DFT results

Sr2CoPtO6, (100) film, about 8 Å thick
functional: LDA
density of states within about 0.2 eV of the Fermi level: 0.661 states/eV per atom
spin polarisation near the Fermi level: -34.23 %
largest spin moment on one atom: 1.885 μB

Zr3Fe2Ir (P4/mmm), (110) surface, 9.0 Å film
functional: r2SCAN
density of states within about 0.2 eV of the Fermi level: 0.807 states/eV per atom
spin polarisation near the Fermi level: -42.36 %
largest spin moment on one atom: 2.525 μB

Cu6Zn5Ge (P2/m), (001) face, thickness t = 19.1 Å
functional: vdW-DF3-opt1
density of states within about 0.2 eV of the Fermi level: 0.290 states/eV per atom

Hf2RuSi2 (P4/mbm)
functional: HSE12s
density of states within about 0.2 eV of the Fermi level: 0.266 states/eV per atom

TaVB4 (P6/mmm), (11-20) surface, 4.6 Å film
functional: PBEsol
density of states within about 0.2 eV of the Fermi level: 0.432 states/eV per atom

BaPt2Zn2 (I4/mmm), (100) face, thickness t = 6.5 Å
functional: r²SCAN+SOC
remark: doubtful
density of states within about 0.2 eV of the Fermi level: 0.305 states/eV per atom

CoAuSn4, thin (10-10)-oriented layer, thickness ≈ 8 Å, indexed as {211} in the underlying cubic cell
functional: LDA
density of states within about 0.2 eV of the Fermi level: 0.607 states/eV per atom

Sc2RuSn (P4/mmm), (110) face, thickness t = 4.5 Å
functional: r²SCAN+SOC
density of states within about 0.2 eV of the Fermi level: 0.693 states/eV per atom

NbW2Mo3 (Cmmm), (010) surface, 14.2 Å film
functional: r2SCAN
density of states within about 0.2 eV of the Fermi level: 0.979 states/eV per atom

YbAl2Si2 (P-3m1)
functional: r²SCAN+SOC
remark: doubtful
density of states within about 0.2 eV of the Fermi level: 2.914 states/eV per atom

Ba2GaAsP (Pmmn)
functional: WC
density of states within about 0.2 eV of the Fermi level: 0.362 states/eV per atom

LaScSe2 (R-3m), (11-20) surface, 4.0 Å film
functional: HSE06
remark: doubtful
density of states within about 0.2 eV of the Fermi level: 0.583 states/eV per atom

Ag7Al3 (Pmm2)
functional: r²SCAN+D3(BJ)
remark: doubtful
density of states within about 0.2 eV of the Fermi level: 0.264 states/eV per atom

IrCo (P-3m1), (10-10) surface, 4.6 Å film
functional: PBEsol
density of states within about 0.2 eV of the Fermi level: 1.522 states/eV per atom
spin polarisation near the Fermi level: -16.90 %
largest spin moment on one atom: 1.779 μB

Fe3Pt2Pd, thin (101)-oriented layer, film thickness ca. 10 Å, Miller indices {301} in the underlying tetragonal lattice, Ag substitution at the outermost Pt positions
functional: PBEsol
density of states within about 0.2 eV of the Fermi level: 0.784 states/eV per atom
spin polarisation near the Fermi level: -56.28 %
largest spin moment on one atom: 3.054 μB

Ir8Cu (I4/mmm)
functional: OFR2
density of states within about 0.2 eV of the Fermi level: 1.141 states/eV per atom

Co3PdNi2 (P4/mmm), (110) surface, 7.1 Å film
functional: LDA
density of states within about 0.2 eV of the Fermi level: 1.500 states/eV per atom
spin polarisation near the Fermi level: -81.48 %
largest spin moment on one atom: 1.920 μB

NbCoSi (P4/nmm)
functional: HSE06
density of states within about 0.2 eV of the Fermi level: 0.334 states/eV per atom

Au6GeBi2 (P-3m1)
functional: HSE06
density of states within about 0.2 eV of the Fermi level: 0.283 states/eV per atom

SrTiSn3 (P6_3/mmc)
functional: PBEsol
density of states within about 0.2 eV of the Fermi level: 0.657 states/eV per atom
shear modulus (Hill average): 27.72 GPa
Young's modulus (Hill average): 72.40 GPa
elastic constant C11: 104.5 GPa
elastic constant C12: 56.21 GPa
elastic constant C13: 37.68 GPa

L21 TiCo2Si, (110) face, thickness t = 4.0 Å
functional: PBEsol+SOC
density of states within about 0.2 eV of the Fermi level: 0.870 states/eV per atom
largest spin moment on one atom: 0.001 μB

NiAg2Al4 (I4mm), (100) face, thickness t = 7.1 Å
functional: HSE06
remark: doubtful: the cells may differ in a second way, such as a distortion that only some of them made, so their differences needn't come from the stated change
density of states within about 0.2 eV of the Fermi level: 0.329 states/eV per atom

TmMn2Ge2 (I4/mmm)
functional: PBEsol
density of states within about 0.2 eV of the Fermi level: 2.440 states/eV per atom
spin polarisation near the Fermi level: -80.67 %
largest spin moment on one atom: 2.030 μB
expt.: ordered moment 6.63 μB (polycrystal, for Tm, 2 K, neutron powder diffraction)

Zr2ZnIn, (100) film, about 11 Å thick ({110} on the underlying tetragonal axes), with Sn for the outermost In
functional: vdW-DF-cx
density of states within about 0.2 eV of the Fermi level: 0.896 states/eV per atom

NiCu2Sn4 (C2/m)
functional: TM
density of states within about 0.2 eV of the Fermi level: 0.342 states/eV per atom

Ti6MoCo5 (Cmmm), (010) face, thickness t = 12.5 Å
functional: HSE06
density of states within about 0.2 eV of the Fermi level: 0.398 states/eV per atom

La3Ga3Ge (Imm2)
functional: r2SCAN
density of states within about 0.2 eV of the Fermi level: 0.640 states/eV per atom

Y2PtIn (P4/mmm), (110) face, thickness t = 7.5 Å
functional: HSE06
remark: doubtful
density of states within about 0.2 eV of the Fermi level: 0.789 states/eV per atom

Sc6Sn2O (P-3m1), (0001) face, thickness t = 10.2 Å
functional: HSE06
density of states within about 0.2 eV of the Fermi level: 0.735 states/eV per atom

Sc2Ti2CBi2, thin (001)-oriented layer, around 15 Å in thickness, indices relative to the ordered structure's axes, outermost Sc exchanged for Hf
functional: PBEsol
density of states within about 0.2 eV of the Fermi level: 0.713 states/eV per atom

PtIn2, (101) film, about 11 Å thick, with Ga for the outermost In
functional: PBEsol
remark: doubtful
density of states within about 0.2 eV of the Fermi level: 0.470 states/eV per atom

Y3PdZn3Ge2 (P-62m), (10-10) face, thickness t = 17.8 Å
functional: v2-sregTM
density of states within about 0.2 eV of the Fermi level: 0.448 states/eV per atom